First-principles data

## Bi4Se2S (R-3m)
optB86b-vdW results
calculated density: 8.20 g/cc
E_compound − E_competing phases: 7 meV/atom
Fermi-level density of states: 0.09 per eV per atom
experiment: density = 7.93 g/cm³ (laitakarite)

## Cs2LiO4V (Cmc21, no. 36)
G0W0 with spin-orbit coupling results
theoretical band gap Eg: 6.8 eV
experiment: band gap = 3.7 eV (orthorhombic Cmc21, powder, UV-vis-NIR diffuse reflectance)

## LiPd2Ti (I4/mmm, no. 139)
r2SCAN, for the best-conducting or the mean polarisation results
remark: above a zero of ε1 at 1.66 eV that is too damped to count
lowest plasmon energy ħω_p (highest-conductivity or averaged polarization): 10.37 eV

## Ba8Pd3 (R-3, no. 148)
DFT-r2SCAN results
calculated density: 4.63 g/cc
E_compound − E_competing phases: 51 meV/atom
cohesive energy: 2.93 eV per atom
Fermi-level density of states: 0.61 per eV per atom

## HgAl2Se4 (Fd-3m)
a calculation of effective masses (r2SCAN on HSE06's structure, without spin-orbit coupling) results
hole effective mass in the lightest direction: 0.56 m₀
hole effective mass in the heaviest direction: 0.56 m₀
energy separation to the next band at the valence band maximum: 0.45 eV
minimum interband spacing to the next-higher band over near-edge electron states: 0.36 eV
smallest energy separation to the next band among states near the valence band maximum: 0.00 eV
direction-averaged effective mass of electrons or holes, whichever is heavier (r2SCAN): 0.56 m₀

## CaGaMg2N3 (Cm, no. 8)
DFT-r2SCAN results
magnetic moment: 0.0 μB/atom

## HgO4W (C2/c, no. 15)
r2SCAN+rVV10 results
magnetic moment: 0.0 μB/atom

## MoGeSi (P4/nmm)
DFT-r2SCAN results
cell volume per atom: 14 Å³/atom

## BeLa (P63/mmc, no. 194)
DFT-r2SCAN results
theoretical band gap Eg: 0.0 eV

## Sn2SeBr2 (C2/m)
DFT-HSE06 results
theoretical minimum direct band gap: 1.69 eV

## CaInPd (P-62m, no. 189)
DFT-r2SCAN results
theoretical band gap Eg: 0.0 eV

## BaGa3Pd (Cmcm, no. 63)
DFT-r2SCAN results
line resistivity at 8 nm linewidth and 300 K (square cross-section, r2SCAN): 41.1 μΩ-cm

## RaSn2P2 (P42mc)
DFT-r2SCAN results
calculated density: 5.59 g/cc
E_compound − E_competing phases: 24 meV/atom
cohesive energy: 3.48 eV per atom

## Hf7O10F8 (P21/m)
DFT-HSE06 results
cell volume per atom: 14 Å³/atom

## F6O2PbU (R-3, no. 148)
DFT-r2SCAN results
ΔHf: -2.7 eV per atom

## MgNa2P2Zn (Ibam, no. 72)
r2SCAN+rVV10 with independent particles and r2SCAN+rVV10's gap results
electronic contribution to the relative permittivity at the independent-particle level: 7.60
spread in the absorption edge across light polarizations: 0.40 eV

## Cl2CsLi (P4/nmm, no. 129)
DFT-r2SCAN results
electronic dielectric permittivity εel (r2SCAN meta-GGA): 2.58

## Cl6Li2U (P-31m, no. 162)
DFT (LDA) results
absorption length at 30.4 nm (TDDFT): 77.6 nm
absorption length at 58.4 nm (TDDFT): 11.3 nm
TDDFT reflectance at 30.4 nm: 0.40 %
TDDFT reflectance at 58.4 nm: 7.6 %
α⁻¹(30.4 nm)/α⁻¹(58.4 nm): 6.8

## HLaSn (Cmcm, no. 63)
DFT-r2SCAN results
calculated density: 6.72 g/cc
E_compound − E_competing phases: -47 meV/atom
cohesive energy: 3.99 eV per atom
Fermi-level density of states: 0.22 per eV per atom

## S6Sc2SrZr (P-31m, no. 162), temperature: 300
Boltzmann equation in PET-OMAD (on a structure that the potential relaxed and DFT didn't) results
mean LTC at room temperature (phonon Boltzmann equation, machine-learned force field): 3.20 W/mK
MLIP-BTE lattice thermal conductivity κL in the best-conducting direction at room temperature: 3.90 W/mK
smallest principal value of the MLIP-based BTE lattice thermal conductivity tensor at room temperature: 1.90 W/mK
anisotropy factor κ_lat(max)/κ_lat(min) at room temperature from the BTE with MLIP force constants: 2.01
mean phonon thermal conductivity κph at room temperature for isotopically pure material (Boltzmann transport, machine-learned force field): 3.20 W/mK
mean frequency-normalised phonon linewidth at room temperature from MLIP-based Boltzmann transport: 2.5 %

## Heusler AlRu2Ti (Fm-3m, no. 225)
DFT-r2SCAN results
minimum over directions of the r2SCAN phonon-limited resistivity ρ at room temperature: 23.13 μΩ-cm
resistivity anisotropy ρ_max/ρ_min (r2SCAN): 1
phonon-limited resistivity at 77 K from the Ziman formula (r2SCAN): 2.65 μΩ-cm
temperature coefficient of the phonon-limited resistivity at room temperature in r2SCAN: 0.38 % per K
Drude relaxation time at room temperature: 8.9 fs
unscreened plasma frequency ωp from the r²SCAN functional: 4.87 eV

## CuMg3Zn5 (P-3m1, no. 164)
r2SCAN, from the optical spectrum results
ħω_p (Drude): 6.33 eV

## Cl7Cs2Cu (I4/mmm, no. 139)
r2SCAN+rVV10 results
calculated density: 3.37 g/cc
E_compound − E_competing phases: -14 meV/atom
cohesive energy: 2.79 eV per atom

## BF6KNa2 (I-4m2, no. 119)
r2SCAN+rVV10 results
total (electronic + ionic) dielectric constant: 6

## Pb (Fm-3m, no. 225)
r2SCAN+rVV10 results
theoretical band gap Eg: 0.0 eV
experiment: band gap = 0 eV (a metal, no gap)

## BRbSe3Tl2 (P213, no. 198)
r2SCAN+rVV10 results
magnetic moment: 0.0 μB/atom

## AlO3Sc (R3m, no. 160)
GW (G0W0 from r2SCAN) results
theoretical band gap Eg: 7.1 eV

## LiMoO6Ta (P-421m, no. 113)
DFT-r2SCAN results
ΔHf: -2.6 eV per atom

## IrCuB (Fdd2)
DFT-r2SCAN results
calculated density: 12.62 g/cc
E_compound − E_competing phases: -40 meV/atom
cohesive energy: 5.95 eV per atom
Fermi-level density of states: 0.16 per eV per atom

## Al2BeS4 (I-42m, no. 121)
DFT-r2SCAN results
frequency of the highest optical mode at q = 0 neglecting LO–TO splitting: 530 cm^-1
frequency of the most intense Raman mode in the 120–400 cm⁻¹ range: 233 cm^-1
absolute Raman efficiency of the dominant line in the 120–400 cm⁻¹ window: 333.2 10⁻⁹ per cm and steradian
combined scattering efficiency of all Raman peaks from 120 to 400 cm⁻¹ (longitudinal optical phonons omitted): 699.1 10⁻⁹ per cm and steradian
peak area of the strongest Raman mode in the 120–400 cm⁻¹ region normalized to the area of the entire spectrum: 45 %

## CNNbO3 (Cm, no. 8)
rev-vdW-DF2 results
cell volume per atom: 15 Å³/atom

## Cu5K2Te5 (Cmcm, no. 63)
DFT-r2SCAN results
wavenumber of the softest optical phonon: 17 cm^-1
frequency of the highest optical mode at q = 0 neglecting LO–TO splitting: 195 cm^-1
frequency of K vibrating in phase with its periodic images: 89 cm^-1